Calculations on LuScSi$_2$O$_7$ (C2, No. 5) ((001)-plane biaxial strain: -3%) with vdW-DF-cx yield a mean electron mass of 2.07 m_e. With GGA-PBEsol, we obtain for CoNi$_3$Si$_8$ (C2/m, No. 12) a density of states within about 0.4 eV of the Fermi level of 0.193 states/eV per atom. Calculations on FePt$_2$Ni (P4/mmm, No. 123) with MACE-MPA-0 (machine-learned potential) (remark: not the ground state) yield a shear modulus (Hill average) of 91.15 GPa, a Young's modulus (Hill average) of 239.9 GPa, an elastic constant C11 of 338.3 GPa, an elastic constant C12 of 186.9 GPa, an elastic constant C13 of 175.6 GPa and an elastic constant C33 of 241.2 GPa. Calculations on Cd$_8$SSe$_7$ (Pm, No. 6) with LDA yield a volume of 26.9 Å³/atom. Calculations on Pr$_3$Fe$_6$Zn$_2$ (Im-3m, No. 229) with GGA-PBE yield an energy of formation of 0.04 eV/atom. Calculations on MoWO$_6$ (P4mm, No. 99) (under uniaxial strain of -3.6% in the [110] direction) with HSE06@PBE (remark: doubtful: the cells may differ in a second way, such as a distortion that only some of them made, so their differences needn't come from the stated change) yield a theoretical smallest direct gap of 1.231 eV. With GGA-PBEsol, we obtain for Si2CGe (Cm) (+2.4% uniaxial strain along [100], other dimensions held) a mean distance to the nearest neighbour of 2.034 Å, a shortest distance from Ge to its first shell of neighbours of 2.281 Å and a longest distance from Ge to its first shell of neighbours of 2.487 Å. With LDA, we obtain for BaGeF$_2$I$_2$ (R-3m, No. 166) (remark: doubtful: it includes the strain energy of another functional's geometry) an energy of formation of -1.76 eV/atom. Calculations on K$_3$Sb (potassium antimonide) (Fm-3m, No. 225) (under an applied pressure of 2 GPa) with GW (G₀W₀@PBE) yield a theoretical band gap of 2.57 eV. Experiment gives K3Sb (hexagonal, P63/mmc) a band gap of 1.1 eV (n-type photocathode). Calculations on B2 rhodium aluminide with PW91 yield a theoretical band gap of 0.00 eV. With GGA-PBE, we obtain for Ta$_2$NbN$_3$ (P-6, No. 174) a bulk modulus of 294 GPa. With r²SCAN, we obtain for Pt$_2$Ru$_2$GeSi$_3$ (Pm, No. 6) ((001)-plane biaxial strain: +3%) (remark: doubtful) a density of states within about 0.2 eV of the Fermi level of 0.129 states/eV per atom. Calculations on Pb$_3$ZrTi$_2$O$_9$ (Pm, No. 6) ((001)-plane biaxial strain: +1.5%) with GGA-PBEsol yield an energy relative to the unstrained cell of 3.240 meV/atom and a mean in-plane stress, positive in tension of 2.917 GPa. Calculations on Bi3Sb5 (Cm) (Cm order with 58% unlike pairs) with SevenNet-l3i5 (machine-learned potential) yield a lowest optical phonon at the zone centre (negative if imaginary) of 31.98 cm⁻¹. Calculations on InGa$_2$AlSe$_6$ (R3, No. 146) with GGA-PBE yield a volume of 23.1 Å³/atom. Calculations on CrSSe (P2/m, No. 10) with rev-vdW-DF2 (remark: doubtful) yield a theoretical band gap of 0.00 eV. Calculations on GeSi$_5$N$_8$ (Pm, No. 6) with GGA-PBEsol yield a mean electron mass of 0.47 m_e. With MACE-MPA-0 (machine-learned potential), we obtain for TaNbN$_2$ (Pmm2, No. 25) (strained +4.5% in shear between [100] and [001]) an energy relative to the unstrained cell of 8.834 meV/atom and a shear stress of 5.722 GPa. With GFN1-xTB (tight binding), we obtain for AlB$_3$P$_4$ (Pmm2, No. 25) (remark: doubtful: the gap is so narrow that the bands may be crossed or inverted) a theoretical smallest direct gap of 0.064 eV. Calculations on LiBeAs (P4/nmm, No. 129) (under uniaxial strain of +1% in the [100] direction) with LDA yield a volume of 13.8 Å³/atom. In the lab, unstrained LiBeAs (P4/nmm) shows a volume of 14.57 Å³/atom (diffraction). With r²SCAN, we obtain for Pb$_3$GeSn$_2$ (Imm2, No. 44) ((010)-plane biaxial strain: +1.5%) a density of states within about 0.2 eV of the Fermi level of 0.175 states/eV per atom, an energy relative to the unstrained cell of 3.189 meV/atom and a mean in-plane stress, positive in tension of 1.046 GPa. Calculations on layered Li2MnO3 (C2/m) (+1.5% biaxial strain in the (001) plane) with LDA yield a longest distance from O to its first shell of neighbours of 2.134 Å and a strain normal to the (001) plane of -0.691 %. Calculations on ZrTaGe2 (Pmm2) with GGA-PBE yield a density of states within about 0.2 eV of the Fermi level of 0.466 states/eV per atom and a mean Fermi velocity of 5.700 10⁵ m/s. Calculations on Ba$_2$MnCoO$_6$ (P4/mmm, No. 123) with GGA-PBE yield a net moment of 0.56 μB/atom.